Computed values

chalcopyrite-type zinc silicon phosphide by revTPSS → isotropic shear modulus 53.2 GPa, isotropic Young's modulus 133 GPa, isotropic Poisson's ratio 0.251, elastic constant C11 138 GPa, elastic constant C12 61.5 GPa, elastic constant C13 66.4 GPa
chalcopyrite copper gallium sulfide by BEEF-vdW → isotropic shear modulus 34.4 GPa, isotropic Young's modulus 88.4 GPa, isotropic Poisson's ratio 0.286, elastic constant C11 96.5 GPa, elastic constant C12 53.9 GPa, elastic constant C13 54.9 GPa
dicalcium cuprate (Immm) by BEEF-vdW → isotropic shear modulus 57.3 GPa, isotropic Young's modulus 145 GPa, isotropic Poisson's ratio 0.267, elastic constant C11 166 GPa, elastic constant C12 24.3 GPa, elastic constant C13 39.7 GPa
manganese orthosilicate olivine by MS2 → isotropic shear modulus 47.6 GPa, isotropic Young's modulus 127 GPa, isotropic Poisson's ratio 0.335, elastic constant C11 158 GPa, elastic constant C12 95.3 GPa, elastic constant C13 88.6 GPa [observed: shear modulus = 54.6 GPa (ultrasonic resonance), Poisson's ratio = 0.315 (300 K, isotropic, derived from measured elastic moduli)]
NaSi3BO8 (P-1) by revTPSS → isotropic shear modulus 45.6 GPa, isotropic Young's modulus 111 GPa, isotropic Poisson's ratio 0.218, elastic constant C11 208 GPa, elastic constant C12 8.3 GPa, elastic constant C13 45.1 GPa
K2Cd(CN)4 (Fd-3m) by BLYP → isotropic shear modulus 3.72 GPa, isotropic Young's modulus 10.2 GPa, isotropic Poisson's ratio 0.373, elastic constant C11 19.2 GPa, elastic constant C12 10.5 GPa, elastic constant C13 10.5 GPa
AlB2-type magnesium diboride (P6/mmm) by SCAN → isotropic shear modulus 127 GPa, isotropic Young's modulus 300 GPa, isotropic Poisson's ratio 0.180, elastic constant C11 452 GPa, elastic constant C12 56.3 GPa, elastic constant C13 38.0 GPa [observed: shear modulus = 115.6 GPa (polycrystal, 295 K, resonant ultrasound spectroscopy), Young's modulus = 273.5 GPa (ceramic, resonant ultrasound spectroscopy), Poisson's ratio = 0.183 (ceramic, resonant ultrasound spectroscopy)]
potassium magnesium carbonate (R-3m) by MS2 → isotropic shear modulus 28.3 GPa, isotropic Young's modulus 73.4 GPa, isotropic Poisson's ratio 0.298, elastic constant C11 174 GPa, elastic constant C12 53.6 GPa, elastic constant C13 28.7 GPa
tetragonal CsPb2Br5 by PBE+D3 → isotropic shear modulus 9.61 GPa, isotropic Young's modulus 24.0 GPa, isotropic Poisson's ratio 0.250, elastic constant C11 34.6 GPa, elastic constant C12 20.5 GPa, elastic constant C13 8.6 GPa
bcc barium by AM05 → isotropic shear modulus 5.85 GPa, isotropic Young's modulus 14.3 GPa, isotropic Poisson's ratio 0.224, elastic constant C11 11.7 GPa, elastic constant C12 7.1 GPa, elastic constant C13 7.1 GPa [observed: shear modulus = 4.84 GPa, Young's modulus = 12.65 GPa (bcc), Poisson's ratio = 0.276 (bcc (A2)), C11 = 12.6 GPa (single crystal), C12 = 8 GPa (single crystal)]
rutile titanium dioxide (P42/mnm) by HSE06+D3 → isotropic shear modulus 127 GPa, isotropic Young's modulus 327 GPa, isotropic Poisson's ratio 0.287, elastic constant C11 314 GPa, elastic constant C12 220 GPa, elastic constant C13 180 GPa [observed: shear modulus = 115 GPa (rutile, isotropic average), Young's modulus = 273 GPa (density 4200 kg/m3, read from graph), Poisson's ratio = 0.28 (296 K, purity 99.6%, sample density 4.01 g/cm3), C11 = 266 GPa (rutile, single crystal), C12 = 176 GPa (rutile, single crystal, 293 K), C13 = 147 GPa (single crystal, 300 K)]
delta′-LiAl3 (Pm-3m) by RPBE → isotropic shear modulus 41.7 GPa, isotropic Young's modulus 102 GPa, isotropic Poisson's ratio 0.225, elastic constant C11 126 GPa, elastic constant C12 29.6 GPa, elastic constant C13 29.6 GPa
dolomite calcium magnesium carbonate (R-3) by rVV10 → isotropic shear modulus 46.4 GPa, isotropic Young's modulus 120 GPa, isotropic Poisson's ratio 0.293, elastic constant C11 205 GPa, elastic constant C12 70.4 GPa, elastic constant C13 61.7 GPa [observed: shear modulus = 45 GPa (dolomite, isotropic polycrystal average), Young's modulus = 116.6 GPa (dolomite), Poisson's ratio = 0.295 (dolomite), C11 = 205 GPa (dolomite), C12 = 69 GPa (Brillouin scattering), C13 = 57.4 GPa (dolomite, 298 K)]
barium chromate (Pnma) by r2SCANh → isotropic shear modulus 14.0 GPa, isotropic Young's modulus 38.9 GPa, isotropic Poisson's ratio 0.383, elastic constant C11 93.3 GPa, elastic constant C12 48.5 GPa, elastic constant C13 39.7 GPa
CdI2-type cobalt(II) bromide by LDA → isotropic shear modulus 17.4 GPa, isotropic Young's modulus 44.2 GPa, isotropic Poisson's ratio 0.269, elastic constant C11 96.9 GPa, elastic constant C12 32.5 GPa, elastic constant C13 13.6 GPa
beryllium (P63/mmc) by r²SCAN → isotropic shear modulus 167 GPa, isotropic Young's modulus 346 GPa, isotropic Poisson's ratio 0.0379, elastic constant C11 326 GPa, elastic constant C12 27.3 GPa, elastic constant C13 4.4 GPa [observed: shear modulus = 150 GPa (polycrystal), Young's modulus = 303 GPa (fiber), Poisson's ratio = 0.08 (I-70A commercial grade), C11 = 292.3 GPa (hcp, single crystal, 298 K), C12 = 26.7 GPa (hcp, single crystal), C13 = 14 GPa (hcp, single crystal, 298 K)]
RhAs3 (Im-3) by revTPSS → isotropic shear modulus 77.0 GPa, isotropic Young's modulus 192 GPa, isotropic Poisson's ratio 0.246, elastic constant C11 238 GPa, elastic constant C12 69.6 GPa, elastic constant C13 69.6 GPa
dhcp La (P63/mmc) by optB86b-vdW → isotropic shear modulus 17.8 GPa, isotropic Young's modulus 43.8 GPa, isotropic Poisson's ratio 0.233, elastic constant C11 53.3 GPa, elastic constant C12 19.5 GPa, elastic constant C13 10.3 GPa [observed: shear modulus = 14.71 GPa, Young's modulus = 37 GPa (hexagonal), Poisson's ratio = 0.28 (polycrystal, 295 K)]
filled skutterudite CeOs4P12 by SCAN → isotropic shear modulus 136 GPa, isotropic Young's modulus 331 GPa, isotropic Poisson's ratio 0.217, elastic constant C11 380 GPa, elastic constant C12 102 GPa, elastic constant C13 102 GPa
hcp Dy (P63/mmc) by r²SCAN → isotropic shear modulus 29.4 GPa, isotropic Young's modulus 71.5 GPa, isotropic Poisson's ratio 0.218, elastic constant C11 84.6 GPa, elastic constant C12 28.8 GPa, elastic constant C13 17.0 GPa [observed: shear modulus = 24.7 GPa (α, hcp, 300 K), Young's modulus = 64.4 GPa (hcp), Poisson's ratio = 0.243 (hcp), C11 = 74 GPa (single crystal), C12 = 26.16 GPa (α, hcp, single crystal, 298 K, adiabatic), C13 = 22.33 GPa (α, hcp, single crystal, 298 K, adiabatic)]
chromium germanium carbide MAX phase (P63/mmc) by revTPSS → isotropic shear modulus 101 GPa, isotropic Young's modulus 260 GPa, isotropic Poisson's ratio 0.284, elastic constant C11 306 GPa, elastic constant C12 144 GPa, elastic constant C13 136 GPa [observed: shear modulus = 80 GPa (211 MAX phase), Young's modulus = 208 GPa (211 MAX phase), Poisson's ratio = 0.29 (ultrasound)]
scheelite-type hafnium germanate by PBE+D3 → isotropic shear modulus 93.2 GPa, isotropic Young's modulus 245 GPa, isotropic Poisson's ratio 0.314, elastic constant C11 409 GPa, elastic constant C12 168 GPa, elastic constant C13 132 GPa
C16 Zr2Ni (I4/mcm) by r²SCAN → isotropic shear modulus 17.8 GPa, isotropic Young's modulus 51.0 GPa, isotropic Poisson's ratio 0.431, elastic constant C11 165 GPa, elastic constant C12 136 GPa, elastic constant C13 89.0 GPa [observed: C11 = 159 GPa (CuAl2 (C16) type), C12 = 134 GPa (CuAl2 (C16) type), C13 = 85 GPa (CuAl2 (C16) type); Zr2Ni (I4/mcm): Young's modulus = 76.82 GPa (polycrystal, film, nanoindentation)]
lutetium nickel borocarbide (I4/mmm) by optB88-vdW → isotropic shear modulus 74.0 GPa, isotropic Young's modulus 197 GPa, isotropic Poisson's ratio 0.328, elastic constant C11 277 GPa, elastic constant C12 162 GPa, elastic constant C13 132 GPa [observed: C11 = 293.9 GPa (77 K, ultrasonic phase method), C12 = 163.4 GPa (77 K, ultrasonic phase method)]
cubic scandium oxide (Ia-3) by HSE06 → isotropic shear modulus 89.3 GPa, isotropic Young's modulus 230 GPa, isotropic Poisson's ratio 0.290, elastic constant C11 292 GPa, elastic constant C12 129 GPa, elastic constant C13 129 GPa [observed: shear modulus = 90.52 GPa (sonic resonance), Young's modulus = 220 GPa (cubic, 293 K), Poisson's ratio = 0.288 (polycrystal, 99.8% dense, ultrasonic pulse-echo)]
CaGeO3 perovskite (Pnma) by HSE06+D3 → isotropic shear modulus 123 GPa, isotropic Young's modulus 310 GPa, isotropic Poisson's ratio 0.257, elastic constant C11 364 GPa, elastic constant C12 136 GPa, elastic constant C13 123 GPa [observed: shear modulus = 109.5 GPa (ultrasonic interferometry with synchrotron X-rays)]
paraelectric antimony sulfoiodide (Pnma) by HSEsol → isotropic shear modulus 10.5 GPa, isotropic Young's modulus 26.2 GPa, isotropic Poisson's ratio 0.244, elastic constant C11 26.3 GPa, elastic constant C12 8.7 GPa, elastic constant C13 6.7 GPa
matlockite-type barium fluorochloride by r²SCAN → isotropic shear modulus 20.8 GPa, isotropic Young's modulus 54.3 GPa, isotropic Poisson's ratio 0.306, elastic constant C11 77.0 GPa, elastic constant C12 26.0 GPa, elastic constant C13 37.1 GPa [observed: C11 = 71.9 GPa (sound velocities), C12 = 28.2 GPa (sound velocities), C13 = 31.9 GPa (sound velocities)]
thallium cadmium sulfate (P213) by optB88-vdW → isotropic shear modulus 19.9 GPa, isotropic Young's modulus 49.7 GPa, isotropic Poisson's ratio 0.248, elastic constant C11 62.7 GPa, elastic constant C12 18.0 GPa, elastic constant C13 18.0 GPa [observed: C11 = 78 GPa (I (cubic), single crystal, Brillouin scattering), C12 = 30.6 GPa (I (cubic), single crystal, Brillouin scattering)]
hcp Tm (P63/mmc) by PBE → isotropic shear modulus 30.7 GPa, isotropic Young's modulus 75.3 GPa, isotropic Poisson's ratio 0.224, elastic constant C11 87.0 GPa, elastic constant C12 27.4 GPa, elastic constant C13 22.4 GPa [observed: shear modulus = 30.5 GPa (hcp, 300 K), Young's modulus = 74 GPa (hexagonal), Poisson's ratio = 0.213 (298 K), C11 = 92.5 GPa (ultrasonic velocities at room temperature), C12 = 33.5 GPa (ultrasonic velocities at room temperature)]
rutile-type zinc fluoride by optB88-vdW → isotropic shear modulus 33.8 GPa, isotropic Young's modulus 91.6 GPa, isotropic Poisson's ratio 0.357, elastic constant C11 121 GPa, elastic constant C12 96.8 GPa, elastic constant C13 88.5 GPa [observed: shear modulus = 39.4 GPa, Poisson's ratio = 0.334 (rutile, 296 K, Hill average from single-crystal elastic constants, ultrasonic pulse), C11 = 125.5 GPa, C12 = 91.8 GPa, C13 = 83 GPa]
potassium (Im-3m) by r2SCAN+D3 → isotropic shear modulus 1.34 GPa, isotropic Young's modulus 3.58 GPa, isotropic Poisson's ratio 0.336, elastic constant C11 4.2 GPa, elastic constant C12 3.3 GPa, elastic constant C13 3.3 GPa [observed: shear modulus = 1.3 GPa (bcc), Young's modulus = 3.6 GPa (bcc), Poisson's ratio = 0.35 (bcc, polycrystal, derived from measured elastic moduli), C11 = 3.7 GPa (cubic, single crystal, 295 K), C12 = 3.14 GPa (A2, single crystal, 298 K, adiabatic)]